Mo2S3 (#11), +0.5% axial strain in the [010] direction; PET-OMat-S (machine-learned potential); V/N: 16.7 A^3/atom; vs measured: unstrained Mo2S3 (P21/m): volume = 16.48 Å³/atom (diffraction)